Computed values

DFT (r2SCAN) predicts that Tm2Ru (space group I4/mcm) has a formation energy per atom of -0.44 eV/atom.

r²SCAN+rVV10 gives FeHfI6 (space group P-31c) an atomic volume of 36.5 Å^3/atom.

r²SCAN+DMFT at 600 K with a fixed double counting predicts that TbCo4Ga (space group Cmmm) (double counting: fixed, bands: r2scan, kelvin: 600, wavelength: 5000) (remark: 4f levels left out) has a paramagnetic gap from the DMFT optics calculation of 0.0 eV, a R(5000 nm) from DMFT of 86 %, a DMFT absorption coefficient at 5000 nm of 33.3 per μm, a ∫σ_DMFT(ω)dω/∫σ_band(ω)dω for ħω below 0.5 eV of 88 %, a solar absorptance α_s of a planar surface (DMFT) of 35.5 % and a light transmittance τ_v (metal film, thickness 10 nm, DMFT) of 25 %.

DFT (r2SCAN) predicts that La2Pd6Sb (space group Fm-3m) has a total magnetic moment per atom of 0.00 μB per atom.

DFT (PBEsol) gives Y8C3N (space group R-3m) a B_0 of 68 GPa.

AMSET without the carriers' screening of phonons (r²SCAN's bands fitted to HSE06's, with spin-orbit coupling) gives TlYTe2 (space group R-3m) an electron mobility at 900 K (AMSET) of 6 cm² V⁻¹ s⁻¹, a maximum n-type power factor at 900 K (AMSET) of 16.8 μW/(cm K²), an n-type Seebeck coefficient S (10¹⁹ cm⁻³, 900 K, AMSET) of -524 μV K⁻¹, a maximum figure of merit zT under electron doping at 900 K using an assumed lattice thermal conductivity of 1.01, a μ_e (AMSET, 900 K, second-best axis) of 9 cm² V⁻¹ s⁻¹ and a Fröhlich scattering rate for electrons in the pristine material at 900 K of 426.3 per ps.

DFT (PBEsol) predicts that La4ZrN5 (space group I4) has a B_0 of 132 GPa.

hybrid DFT (HSE06) gives CaCdZn2O4 (space group I-42m) a theoretical electronic band gap of 2.67 eV.

hybrid DFT (HSE06) predicts that CuTaO3 (space group C2/m) has a static ε_r of 11.7.

Eliashberg theory (on r²SCAN's linear response, with PBEsol's spin-orbit correction) predicts that Sr2PdHg (space group Fm-3m) (spin-orbit: if heavy) has a T_c (isotropic Migdal–Eliashberg) of 0.1 K, an anisotropic Eliashberg Tc with the r2SCAN functional (incl. SOC correction, if any) of 0.1 K, an electron-phonon coupling constant λ of 0.40, a logarithmic average phonon frequency ω_log in r2SCAN, including any spin-orbit correction of 6.0 meV, a r2SCAN electronic specific heat coefficient γ, including any spin-orbit correction of 8.42 mJ/(mol K²) and a clean-limit λ_L (r2SCAN, SOC-corrected where applicable) of 49 nm.

DFT (r2SCAN) predicts that the NdAg8Zn4 (321) surface (space group I4/mmm) has a surface formation energy of 1.09 J/m².

full matrix elements in PBEsol, on HSE06's bands gives LiScO2 (space group I41/amd) an electron mobility μ_e (full matrix elements) of 67 cm² V⁻¹ s⁻¹.

r²SCAN+rVV10 gives the (112) surface of Cu2ZnGeTe4 (space group I-4) a surface formation energy of 0.53 J/m².

hybrid DFT (HSE06) gives K2NiF4-type Sr2TiO4 (temperature: 300) a c-axis lattice thermal conductivity at 300 K from the Boltzmann transport equation with HSE06 of 4.67 W/(m·K). Experiment gives Sr2TiO4 (I4/mmm) a thermal conductivity of 2.9 W/(m K) (film, 200 nm, along c, 295 K, time-domain thermoreflectance).

r²SCAN+rVV10 gives tetragonal TlS (space group I4/mcm) a ρ_calc of 7.59 g/cm3, a formation energy with respect to competing phases of 0 meV/atom and an atomization energy per atom of 3.02 eV/atom. In experiments on it, the density is 7.62 g/cm³ (tetragonal).

r²SCAN+rVV10 predicts that Tm2SnTe (space group R-3m) (temperature: 300) (remark: without scattering by electrons; metallic, and in good metals electrons carry most of the heat; the lattice part leaves out scattering by electrons, so may be too high) has a largest principal value of the r2SCAN BTE lattice thermal conductivity tensor at 300 K of 9.67 W/(m·K), an isotope-pure κ_ph at T = 300 K, averaged over directions (BTE, r2SCAN) of 9.73 W/(m·K), a lattice contribution to the thermal conductivity along a at 300 K (Boltzmann transport, r2SCAN functional) of 9.67 W/(m·K), a b-axis κ_l at T = 300 K obtained by solving the BTE with the r²SCAN functional of 9.67 W/(m·K) and a lattice thermal conductivity along [001] at 300 K obtained by solving the BTE with r2SCAN force constants of 9.45 W/(m·K).